Compound & Space group & Functional & Result & experimental value \\
\hline
cubic aluminum nitride & F$\bar{4}$3m, cubic & r2SCAN meta-GGA & G-modulus 132 GPa; Young modulus 328 GPa & AlN (P63mc): shear modulus 135 GPa (isotropic average of measured elastic constants), Young's modulus 320 GPa (295 K, ultrasonic pulse-echo overlap) \\
Sr3N2 & P-3m1 & r2SCAN meta-GGA & E$_{f}$ -0.59 eV/atom & Sr3N2 (phase not stated): formation enthalpy -390.8 kJ/mol \\